| formula | space group | system | theory | energy of formation [eV per atom] | experimental value |
|---|---|---|---|---|---|
| monoclinic Ho2HgO4 | C2/m | - | r2SCAN meta-GGA | -2.9 | - |
| trigonal ordered SrIn1.5Al0.5 | P3m1 | - | r2SCAN meta-GGA | -0.5 | - |
| orthorhombic V2Mn3Ga | Cmmm | - | r2SCAN meta-GGA | -0.3 | - |
| triclinic Hg12Be3OSe15 | P1 | ISPIN = 1 | r2SCAN+rVV10 | -0.4 | - |
| beta-SrSi2 | I41/amd | - | r2SCAN meta-GGA | -0.4 | formation enthalpy -120.9 kJ/mol, or -0.4177 eV/atom (298 K, Knudsen effusion mass spectrometry and weight loss) |
| orthorhombic TaRh2 | Pnma | - | r2SCAN meta-GGA | -0.6 | - |
| rhombohedral Ba3Au2 | R-3 | - | r2SCAN+rVV10 | -0.6 | - |
| NaCr3O8 | C2/m | - | HSE06 hybrid DFT | -1.7 | - |
| orthorhombic SrCu2O3 | Cmmm | - | r2SCAN+U | -1.6 | - |
| monoclinic Ti2Pd5Pt5 | C2/m | - | r2SCAN meta-GGA | -0.6 | - |
| tetragonal Nb4Sn3 | I4/mmm | - | r2SCAN meta-GGA | -0.1 | - |
| hexagonal CaAl5 | P6/mmm | - | r2SCAN+rVV10 | -0.1 | - |